Simulation summary

Nb₃TaAsP₃ [No. 25], neutral Ta-on-Nb antisite (Ta_Nb) (next to 2 As and 4 P), 32 atoms per supercell
functional: DFT (r2SCAN)
mean outward relaxation of the nearest neighbours around the defect: -0.004 Å
maximum host-atom displacement: 0.005 Å

Zn₄CdMg₃Se₈ [No. 156]
functional: DFT-PBE
mass per unit volume: 4.374 g/cm3
mean NN distance: 2.518 Å
lattice parameter a: 8.318 Å
unit-cell parameter c: 6.834 Å
average distance d_avg from Cd to the 4 nearest atoms: 2.651 Å
average distance d_avg from Mg to the 4 nearest atoms: 2.569 Å

(110) Zr₂CN surface [No. 123], 11.5 Å thick layer
functional: DFT (r2SCAN)
work function Φ: 2.8 eV

BaK₃Se₂Cl [No. 123], neutral Cl vacancy (V_Cl), 28-atom supercell, referenced to the pure elements
functional: PET-OMat-S (machine-learned potential)
formation energy: 4.1 eV

boron arsenide [No. 42]
functional: hybrid DFT (HSE06)
calculated energy band gap: 0.5 eV
lab value: BAs (zincblende, F-43m): band gap 1.82 eV

InBi₂SbTe₆, substitutional P impurity at the Te site (P_Te) (site 2 of 6) in a sheet, 1 in every 12 substituted
functional: DFT-PBEsol
remark: doubtful
work function Φ: 5.1 eV

(110) zinc-blende aluminum phosphide surface [No. 216], 11.6 Å thick layer
functional: DFT-PBE
EA: 4.5 eV

Sn₂HfS₆ [No. 148]
functional: PET-OMat-S+D3(BJ) (machine-learned potential)
elastic modulus C44: 11.99 GPa
ν_VRH: 0.260

Bi₄Sb₂Te₂S₇, freestanding sheet
functional: PET-OMAD-S (machine-learned potential)
mixing energy relative to isostructural Bi₄Sb₂Te₉ and Bi₄Sb₂S₉ sheets: 47.47 meV atom⁻¹

BaSrCa4F12 [C2/m]
functional: DFT-PBE
enthalpy of formation: -3.9 eV per atom

HfO2 [P42/nmc], (100) surface, 5.3 Å film
functional: HSE06@PBE
calculated lowest direct bandgap: 4.130 eV
lab value: bulk HfO2 (phase not stated): smallest direct gap 5.9 eV

fluorite europium(II) fluoride
functional: DFT-PBEsol
lattice parameter a: 5.750 Å
lab value: a = 5.84 Å (powder diffraction)

ZrHf₃O₄S₂Te₂ [No. 1]
functional: DFT-PBE
remark: doubtful: it includes the strain energy of another functional's geometry
enthalpy of mixing ΔH_mix from the P21 end members Zr₂O₂STe and Hf₂O₂STe: -0.505 meV atom⁻¹

ordered Ge₀.₈Sn₀.₁Si₀.₁ [No. 8]
functional: DFT-PBEsol
calculated energy band gap: 0.0 eV

GaScO₃ [No. 161], neutral Sc vacancy (V_Sc), 40 atoms per supercell
functional: DFT-PBEsol
net magnetic moment of the simulation cell (spin only): 3 μ_B
maximum local spin moment: 0.420 μ_B

ordered In₀.₇₅Ga₀.₂₅P [No. 215]
functional: DFT-PBE
mass per unit volume: 4.476 g/cm3
mean NN distance: 2.477 Å
lattice parameter a: 5.844 Å
average distance d_avg from In to the 4 nearest atoms: 2.569 Å
average distance d_avg from Ga to the 4 nearest atoms: 2.421 Å

ReSTe [F-43m], (001) surface, 5.1 Å film
functional: DFT-PBE
specific surface energy: 0.5 J m-2

(010) CuSrBaO₃ surface [No. 44], 8.1 Å thick layer
functional: DFT-PBEsol
calculated energy band gap: 0.7 eV

WCd₂ZnN₄ [No. 7]
functional: DFT (LDA)
remark: doubtful: it includes the strain energy of another functional's geometry
enthalpy of formation: -0.5 eV per atom

(100) ordered Ga₀.₈Al₀.₂Bi surface [No. 44], 6.7 Å thick layer
functional: DFT-PBEsol
density of states within about 0.2 eV of the Fermi energy: 0.161 states/eV per atom

hcp Pd [P63/mmc]
functional: DFT-PBEsol
density of states within about 0.2 eV of the Fermi energy: 2.314 states/eV per atom
average Fermi velocity: 2.323 10⁵ m/s

(001) lacunar spinel GaV₄S₈ surface [No. 216], 4.8 Å thick layer
functional: DFT-PBEsol
maximum local spin moment: 0.704 μ_B

ordered Cd₀.₅Zn₀.₅Br₂ [No. 12]
functional: GLLB-SC
calculated lowest direct bandgap: 4.917 eV

ordered Ge₁.₅Si₁.₅N₄ [No. 174], substitutional Al impurity at the Si site (Al_Si), 1 in every 6 substituted
functional: DFT-PBEsol
remark: doubtful: the moment doesn't fit the electron count, so bands are partly filled on this k-mesh
net magnetic moment of the simulation cell (spin only): 0.778 μ_B
maximum local spin moment: 0.119 μ_B

(110) TlKI₂ surface [No. 123], 6.1 Å thick layer
functional: DFT-PBE
calculated lowest direct bandgap: 2.800 eV

Be₂MgPN [No. 12]
functional: DFT-PBEsol
remark: doubtful: the gap is so narrow that the bands may be inverted
hole effective mass (harmonic mean over directions): 0.448 mₑ

Bi₄SeS₄Te [No. 8]
functional: PET-OMat-S+D3(BJ) (machine-learned potential)
enthalpy of formation: -0.4 eV per atom

(112̄0) AlGaBAs₃ surface [No. 156], 7.7 Å thick layer
functional: HSE06@PBE
EA: 4.0 eV

(101̄0) CoRh surface [No. 166], 5.3 Å thick layer
functional: PET-OMat-S (machine-learned potential)
specific surface energy: 2.2 J m-2

ScInO3 [R3c], (11-20) surface, 5.4 Å film
functional: DFT (LDA)
specific surface energy: 1.4 J m-2

(100) MnP-type nickel monosilicide surface [No. 62], 7.8 Å thick layer
functional: DFT (r2SCAN)
specific surface energy: 2.3 J m-2

(112̄0) lanthanum yttrium oxide surface [No. 156], 5.7 Å thick layer
functional: rev-vdW-DF2
specific surface energy: 1.4 J m-2